Simulation summary

GdZnSi (space group P-6m2)
functional: DFT (PBEsol)
cell length a: 4.089 Å
cell parameter along the c axis: 4.023 Å
theoretical density: 7.147 g cm⁻³
mean NN distance: 2.608 Å
shortest interatomic contact: 2.361 Å

ordered Ge1.5Si1.5N4 (space group C2), neutral vacant N site (Va_{N}) (site 4 of 4), 28-atom simulation cell
functional: DFT (PBE)
total spin magnetic moment of the cell: 1 Bohr magnetons
largest single-site spin moment (m_max): 0.218 Bohr magnetons

BiInSb2Te6 (space group Imm2), neutral vacant Te site (Va_{Te}) (site 6 of 6), vs. pure elements, 30 atoms/cell
functional: PET-OMat-S (machine-learned potential)
E_form: -0.50 eV

K2Zn2O3 (space group P21/c)
functional: DFT (PBEsol)
theoretical density: 4.120 g cm⁻³
mean NN distance: 2.135 Å
cell length a: 5.855 Å
lattice constant b: 6.153 Å
cell parameter along the c axis: 6.333 Å
angle β between the conventional lattice vectors a and c: 114.8 °

In2SbAs (space group Cm), (010) surface, 6.7 Å film
functional: r2SCAN meta-GGA
IP: 4.92 eV

MnFeP2 (space group Pmn21), (010) surface, 10.4 Å film
functional: PET-OMat-S (machine-learned potential)
γ_surf: 2.28 J/m2

Ta3CN2 (010) (space group Ama2), 9.1 Å thin film
functional: DFT (PBE)
calculated energy gap: 0.00 eV

V (space group Im-3m)
functional: DFT-LDA
average DOS within approximately ±0.4 eV of the Fermi level: 1.573 states/eV per atom

Hf2S3O (space group P21), (001) surface, 19.7 Å film
functional: DFT (PBE)
calculated energy gap: 1.43 eV

AuAgIn (space group F-43m)
functional: PET-OMat-S (machine-learned potential)
lowest zone-centre optic mode frequency (negative when imaginary): 95.81 cm-1

BiSbTe3 (space group P2/m), 2D form, 1-layer slab
functional: PBE+D3(BJ)
ΔH_f: -0.08 eV atom⁻¹

Ni2GeSi (space group Pmc21)
functional: r2SCAN meta-GGA
remark: doubtful: it includes the strain energy of another functional's geometry
ΔH_f: -0.34 eV atom⁻¹

TaGe2Sb (11-20) (space group R3m), 5.5 Å thin film
functional: PW91
remark: doubtful: it includes the strain energy of another functional's geometry
γ_surf: 0.62 J/m2

Si2CGe (space group P3m1)
functional: DFT (PBEsol)
average DOS within approximately ±0.4 eV of the Fermi level: 0.220 states/eV per atom

FeS (space group P4/nmm), Sb on the S site (Sb_{S}), doped with 12.5% antimony
functional: rev-vdW-DF2
average DOS within approximately ±0.4 eV of the Fermi level: 0.734 states/eV per atom

TiS3 (space group P21/m), sheet, 2 layers
functional: HSE06 hybrid DFT
remark: doubtful: the run may have ended in a false, metastable or unconverged electronic or spin state
calculated E_g^dir: 1.101 eV
experimental value: bulk TiS3 (P21/m): optical gap = 1.0 eV (rounded literature value)

TiTaCN (space group R3m), B on the C site (B_{C}), site fraction 1/7
functional: DFT (PBEsol)
average DOS within approximately ±0.4 eV of the Fermi level: 0.320 states/eV per atom

SbAs (11-20) (space group R3m), 8.1 Å thin film
functional: AM05
γ_surf: 0.40 J/m2

Cd6Hg2SeSTe6 (space group R3m)
functional: PET-MAD-S 1.6 (machine-learned potential)
volume per atom: 33.2 Å³/atom

NaAg3Ge2S6 (space group P1)
functional: DFT (PBEsol)
remark: doubtful
hole eff. mass (directional harmonic avg.): 3.216 m_e

MoCo2B4 (001) (space group Immm), 12.3 Å thin film
functional: r2SCAN meta-GGA
calculated energy gap: 0.00 eV

Sn2Ge2CSi7 (space group Cm)
functional: SevenNet-l3i5 (machine-learned potential)
ΔH_f: 0.24 eV atom⁻¹

MoN (101) (space group I4/mmm), 5.5 Å thin film
functional: DFT (PBE)
mean NN distance: 1.920 Å
slab thickness d between the centres of the outermost atoms: 4.393 Å
shortest interatomic contact: 1.824 Å

SrCaOsH6 (space group F-43m)
functional: MACE-MPA-0+D3(BJ) (machine-learned potential)
compression modulus: 63 GPa

Au2InGa2 (0001) (space group P63/mmc), 19.7 Å thin film
functional: DFT-LDA
remark: doubtful: it includes the strain energy of another functional's geometry
γ_surf: 0.85 J/m2

PdCu3 (space group P4/mmm), Au substituting for Pd, under -2% of biaxial strain in the (001) plane, 25% Au
functional: DFT (PBEsol)
average DOS within approximately ±0.4 eV of the Fermi level: 0.304 states/eV per atom

FeCo3 (space group Pmmm), (110) surface, 6.0 Å film
functional: DFT (PBEsol)
calculated energy gap: 0.00 eV

BAs, thin film exposing the (110) face, ca. 14 Å thick, outermost arsenic exchanged for nitrogen
functional: DFT (PBEsol)
IP: 4.74 eV

tetragonal BiOI, 2D form, N = 3 layers
functional: PBE+D3(BJ)
electron affinity: 4.73 eV

BiSeBr (space group Pnma), neutral Bi vacancy, 24-atom cell, from the pure elements
functional: PET-OMAD-S+D3(BJ) (machine-learned potential)
E_form: 2.65 eV

MgCdZnO3 (space group P-3m1), neutral Cd on the Mg site (Cd_{Mg}), vs. pure elements, 48 atoms/cell
functional: DFT-LDA
remark: doubtful: it includes the strain energy of another functional's geometry
E_form: 3.47 eV

Sb2STe2 (010) (space group C2/m), 4.1 Å thin film
functional: DFT (PBE)
calculated E_g^dir: 1.623 eV